SevenNet-l3i5 (machine-learned potential) predicts that Ba6SiGeO2 [Imm2] (at 2 GPa) has a volume of 30.5 Å³ per atom.
In experiments on BaAg2As2 (I4/mmm), the volume is 23.02 Å³/atom (295 K, diffraction). rSCAN gives BaAg2As2 [P4/mmm] a volume of 24.0 Å³ per atom.
MS2 gives ZrRhAs [F-43m] a volume of 18.5 Å³ per atom.
HSEsol gives TlCu2Bi [Pmmn] a volume of 20.1 Å³ per atom.
MACE-MPA-0 (machine-learned potential) gives In3Al3Sb2As4 [P3m1] a volume of 28.6 Å³ per atom.
DFT-PBEsol predicts that HgGa2SeTe3 [P1] has a volume of 29.9 Å³ per atom.
r²SCAN+D3(BJ)-ATM+SOC gives YScAg3 [Cmcm] a volume of 20.5 Å³ per atom.
DFT-PBEsol gives La3PSe2 [C2/m] a volume of 27.1 Å³ per atom.
HISS+SOC gives Rb5NaC2O6F2 [Pm] a volume of 18.5 Å³ per atom.
HISS predicts that TiNb3C2 [P3m1] has a volume of 13.5 Å³ per atom.
PET-OMAD-S (machine-learned potential) gives NaLiTeO4 [I-4] (+2.4% uniaxial strain along [110]) a volume of 16.8 Å³ per atom.
DFT-PBEsol gives BaMgBiF [P4/nmm] ((001) in-plane biaxial strain of +2%) a volume of 26.4 Å³ per atom.
DFT-r2SCAN gives Rb3AuBr2 [Immm] a volume of 41.8 Å³ per atom.
DFT-r2SCAN predicts that CaMg2S3 [C2/m] has a volume of 19.4 Å³ per atom.
Experimentally, unstrained ZnP2 (P41212) has a volume of 19.99 Å³/atom (diffraction). DFT-r2SCAN predicts that tetragonal zinc diphosphide (uniaxially strained by -1.5% along [001]) has a volume of 19.5 Å³ per atom.
r²SCAN+SOC predicts that Si4GeSn3 [Pmm2] ((010) in-plane biaxial strain of -0.8%) has a volume of 25.2 Å³ per atom.